{"formula": "AgZn2GaSe4", "sg": "Cm, no. 8", "xc": "DFT-HSE06", "calculated energy gap [eV]": 0.9}
{"formula": "Be2Ge2AsP3", "sg": "C2, no. 5", "xc": "r²SCANh", "total magnetic moment per atom [μB/atom]": 0.0}
{"formula": "Cs2SnF6", "sg": "P-3m1, no. 164", "xc": "AMSET without the carriers' screening of phonons (r²SCAN's bands fitted to HSE06's, with spin-orbit coupling)", "fraction of hole scattering due to polar phonons in the pure crystal at 900 K [%]": 98, "p-type power factor anisotropy at 900 K (AMSET, best-axis peak over worst-axis value at the same doping)": 1.4, "peak thermoelectric power factor (PF) for holes along the most favorable axis calculated with AMSET at 900 K [μW/(cm K²)]": 0.1, "AMSET electrical conductivity at 900 K for a hole concentration of 10¹⁹ cm⁻³ [S/cm]": 0.00, "hole drift mobility μ computed using AMSET at a carrier density of 10¹⁹ cm⁻³ and 900 K [cm²/(V s)]": 0.0}
{"formula": "SrLaTa2O3N3", "sg": "P1, no. 1", "xc": "DFT-HSE06", "calculated smallest direct band-gap energy Eg,dir [eV]": 2.04}
{"formula": "Lu2ZnSe4", "sg": "Fd-3m, no. 227", "xc": "DFT-r2SCAN", "calculated density [g/cm³]": 6.76, "energy above the lowest-energy combination of other phases [meV/atom]": 30, "cohesive energy per atom [eV/atom]": 4.60}
{"formula": "CsCl-type PbSe (100)", "xc": "r²SCAN+rVV10", "surface energy per unit area [J/m^2]": 0.8}
{"formula": "Tb3GaO6", "sg": "Cmc21", "xc": "an optimally tuned hybrid (PBE-based)", "remark": "4f levels left out", "calculated optimally tuned hybrid-functional separation between the lowest direct gap and the fundamental gap [eV]": 0.15, "tuned SR EXX fraction [%]": 26.6, "mean-square spread of the Wannier orbital chosen for optimal tuning [Å²]": 1.41}
{"formula": "HoFeO3", "sg": "Pnma, no. 62", "measured": "formation enthalpy -1364 kJ/mol (298.15 K, solid-state electrochemical cells and DSC)", "xc": "DFT-r2SCAN", "ΔEf [eV/atom]": -2.9}
{"formula": "Ca2RuGe2", "sg": "C2/m, no. 12", "xc": "phonons alone in r²SCAN, at 300 K", "conduction-electron mean free path at 300 K calculated with r2SCAN plus any correction for spin-orbit interaction [nm]": 4.3, "phonon contribution to the electrical resistivity at 300 K [μΩ cm]": 62.39}
{"formula": "Ac2GeO5", "sg": "Pnma, no. 62", "xc": "DFT-r2SCAN", "average volume per atom [Å³ per atom]": 14}
{"formula": "crednerite CuMnO2", "xc": "Boltzmann equation in r²SCAN", "coherence fraction κC/(κP + κC) at 300 K from r2SCAN BTE calculations [%]": 0.56, "average relative linewidth ⟨Γ/ω⟩ at 300 K from the r2SCAN phonon Boltzmann equation [%]": 2.04}
{"formula": "Ti5Si3", "sg": "P63/mcm", "xc": "time-dependent r²SCAN", "main EELS peak energy (TDDFT) [eV]": 18.7}